First-principles data

Calculations on hexagonal LaBr3 (structure from r2SCAN with the rVV10 vdW correction) with LC-ωPBE yield a calculated VBM–CBM gap of 9.70 eV. In experiments on it, the optical gap is 5.4 eV (10 K, synchrotron luminescence excitation spectra).
Calculations on h-YInO3 with B3LYP yield a calculated VBM–CBM gap of 3.83 eV. Experiment gives it a band gap of 3.8 eV (powder, diffuse reflectance edge).
Calculations on Li2Mo2O5(SeO3)2 (Pmn2_1) (single point on the r2SCAN geometry) with B3LYP yield a calculated VBM–CBM gap of 4.05 eV.
Calculations on CoB (Pnma) with PBE0 yield a calculated VBM–CBM gap of 0.54 eV. When it is measured, the band gap is 0 eV (a metal, no gap).
With r²SCAN with spin-orbit coupling, we obtain for Tl4Ta2S11 (P-1) (on the r2SCAN+rVV10 structure) a calculated VBM–CBM gap of 1.56 eV.
Calculations on NaCl (single point on the r2SCAN geometry) with an optimally tuned hybrid yield a calculated VBM–CBM gap of 9.06 eV. Experiment gives it a band gap of 9.0 eV.
Calculations on δ-Y2S3 (single point on the r2SCAN geometry) with HISS yield a calculated VBM–CBM gap of 2.81 eV. As measured, it has a band gap of 2.58 eV (monoclinic).
With r²SCAN+rVV10, corrected for spin-orbit coupling, we obtain for Tl2BiP2S7 (C2/c) a calculated VBM–CBM gap of 1.77 eV.
Calculations on orthoferrite SmFeO3 (Pnma) with r²SCAN (remark: 4f levels left out) yield a calculated VBM–CBM gap of 1.67 eV. Experimentally, SmFeO3 (Pnma) has an optical gap of 2.06 eV.
Calculations on RbCuZrS3 (Cmcm) with PBE+D3 yield a calculated VBM–CBM gap of 0.58 eV. Measurements on RbCuZrS3 (Cmcm) find a band gap of 1.44 eV (diffuse reflectance).
With HISS, we obtain for sulvanite Cu3NbSe4 (P-43m) (single point on the r2SCAN geometry) a calculated VBM–CBM gap of 2.45 eV. Experiment gives it a band gap of 2.14 eV (powder, optical absorption).
With HSE06 with spin-orbit coupling, we obtain for ZrSeS (P3m1) (on the r2SCAN+rVV10 structure) a calculated VBM–CBM gap of 1.19 eV. Experimentally, ZrSeS (P-3m1) has a band gap of 1.46 eV (single crystal, n-type, approximate).
Calculations on orthorhombic Bi2WO6 (Pca2_1) with revPBE yield a calculated VBM–CBM gap of 2.69 eV.
With r²SCAN0, we obtain for Ce3Ga3Ge2O10S3 (P-62c) a calculated VBM–CBM gap of 4.50 eV.
Calculations on BaNd2Ti3O10 (P2_1/m) with B3LYP (remark: it relaxed far from the starting structure; 4f levels left out) yield a calculated VBM–CBM gap of 4.22 eV.
With vdW-DF3-opt2, we obtain for olivine-type Cd2GeO4 (Pnma) a calculated VBM–CBM gap of 1.08 eV. In experiments on Cd2GeO4 (Pnma), the optical gap is 3.15 eV (taken as an indirect transition, at an unstated temperature, from photoelectrolysis spectra).
With HLE17, we obtain for Tl3AsS4 (Pnma) (on the r2SCAN+rVV10 structure) a calculated VBM–CBM gap of 1.78 eV. Experiment gives Tl3AsS4 (Pnma) a band gap of 1.8 eV.
Calculations on sulvanite Cu3VS4 (P-43m) (single point on the r2SCAN geometry) with r²SCANh yield a calculated VBM–CBM gap of 1.86 eV. In experiments on Cu3VS4 (P-43m), the band gap is 1.3 eV (infrared absorption edge).
Calculations on chalcopyrite CuGaS2 (single point on the r2SCAN geometry) with r²SCAN0 yield a calculated VBM–CBM gap of 3.10 eV. Experiment gives it a band gap of 2.4 eV (chalcopyrite, direct).
With B3LYP, we obtain for CoTa2O6 (P42/mnm) a calculated VBM–CBM gap of 4.20 eV. As measured, it has an optical gap of 3.22 eV (taking the gap as direct, at an unstated temperature, by diffuse reflectance, on a powder).
With CAM-B3LYP, we obtain for β-CdTeO3 (single point on the r2SCAN geometry) a calculated VBM–CBM gap of 6.79 eV. In the lab, CdTeO3 (phase not stated) shows a band gap of 3.9 eV (direct).
Calculations on triclinic RuP4 (single point on the r2SCAN geometry) with LC-ωPBE yield a calculated VBM–CBM gap of 6.60 eV. Experimentally, RuP4 (P-1) has a band gap of 0.64 eV (h, triclinic, powder, 400 to 550 K, thermal gap, twice the resistivity activation energy, resistivity vs temperature).
With r²SCANh, we obtain for Tl3PS4 (Pnma) (on the r2SCAN+rVV10 structure) a calculated VBM–CBM gap of 2.74 eV. Measurements on Tl3PS4 (Pnma) find a band gap of 2.2 eV (from P K emission and absorption edges, error 0.3 eV, X-ray emission and absorption).
Calculations on Na2ZnGe2S6 (Cc) (single point on the r2SCAN geometry) with DD-RSH-CAM with spin-orbit coupling yield a calculated VBM–CBM gap of 4.47 eV. Experimentally, Na2ZnGe2S6 (Cc) has a band gap of 3.25 eV.
With B3LYP, we obtain for K2ZnSn2Se6 (P4/ncc) (structure from r2SCAN with the rVV10 vdW correction) a calculated VBM–CBM gap of 2.77 eV. In experiments on K2ZnSn2Se6 (tetragonal), the band gap is 1.71 eV.
Calculations on TlCr5Se8 (C2/m) (on the r2SCAN structure) with HSE06 yield a calculated VBM–CBM gap of 0.91 eV.
Calculations on chalcopyrite MgSiP2 (I-42d) (single point on the r2SCAN geometry) with G0W0@r²SCAN yield a calculated VBM–CBM gap of 2.40 eV. As measured, it has a band gap of 2.03 eV (chalcopyrite).
With G0W0@r²SCAN, we obtain for alpha-GaTe (structure from r2SCAN with the rVV10 vdW correction) a calculated VBM–CBM gap of 1.92 eV. Experiment gives it a band gap of 1.66 eV (layered, 300 K).
Calculations on monoclinic HfO2 (P21/c) (on the r2SCAN structure) with HSE06 yield a calculated VBM–CBM gap of 5.63 eV. In the lab, HfO2 (P21/c) shows a band gap of 5.8 eV (monoclinic).
With vdW-DF2, we obtain for tetragonal CsAuI3 perovskite a calculated VBM–CBM gap of 0.55 eV. Experiment gives it a band gap of 1.31 eV.
With HSE06, corrected for spin-orbit coupling, we obtain for zircon-type YbVO4 a calculated VBM–CBM gap of 4.27 eV. As measured, it has a band gap of 3.79 eV (optical absorption).
Calculations on diaspore (AlO(OH)) (Pnma) with LAK yield a calculated VBM–CBM gap of 6.48 eV.